First-principles data

- In2Zn16O19 in Immm: hybrid DFT (HSE06) calculated band gap 2.2 eV
- Sn5Te6 in C2/m: DFT (r2SCAN) calculated band gap 0.0 eV
- Ti4Pb2C3 in R-3m: DFT (r2SCAN) calculated band gap 0.0 eV
- SrBa2Ge2Si2Se in Ima2: hybrid DFT (HSE06) calculated band gap 1.0 eV
- AgAl6O9 in P2/m: hybrid DFT (HSE06) calculated band gap 0.0 eV
- Cr6FeMn5N12 in P4mm: hybrid DFT (HSE06) calculated band gap 0.0 eV
- 6H-TcBaO3 in P63/mmc: hybrid DFT (HSE06) calculated band gap 2.9 eV
- MgFe5O9 in P21/c: r2SCAN+U calculated band gap 1.0 eV
- UB6O12 in R-3: DFT (r2SCAN) calculated band gap 2.4 eV
- InLu4Te3 in P2/c: DFT (PBEsol) calculated band gap 0.0 eV
- BeZn3Te4 in R3m: hybrid DFT (HSE06) calculated band gap 2.7 eV
- post-perovskite IrCaO3: hybrid DFT (HSE06) calculated band gap 0.7 eV; vs measured: band gap = 0.34 eV (post-perovskite, resistivity)